Calculated properties

tetragonal PdPtNi6 (P4/mmm), shear strain of +2.25% between the [001] and [110] directions | PET-OMat-S (machine-learned potential) | strain energy 2.153 meV/atom | τ 2.545 GPa
tetragonal KIr4O8 (I4/m), biaxially strained by -3% in the (001) plane | DFT (PBE) | unit-cell parameter a 9.779 Å | unit-cell parameter c 3.250 Å | density 10.00 g/cm3 | mean NN distance 2.053 Å | d_min(Ir–first shell) 1.948 Å | longest Ir–neighbour distance in the first coordination sphere 2.080 Å; vs expt.: unstrained KIr4O8 (I4/m): a = 10.049, c = 3.15 Å (110 K, diffraction)
dhcp aluminium (P6_3/mmc), P63/mmc starting geometry | DFT (PBE) | calculated VBM–CBM gap 0.00 eV; vs expt.: Al (Fm-3m): band gap 0 eV (a metal, no gap)
trigonal ZrPd4Te5Se5 (P3m1) | r2SCAN+rVV10 | density 7.330 g/cm3 | mean NN distance 2.656 Å | unit-cell parameter a 3.887 Å | unit-cell parameter c 26.83 Å | average nearest-neighbor distance at the 6-coordinate Zr site 2.890 Å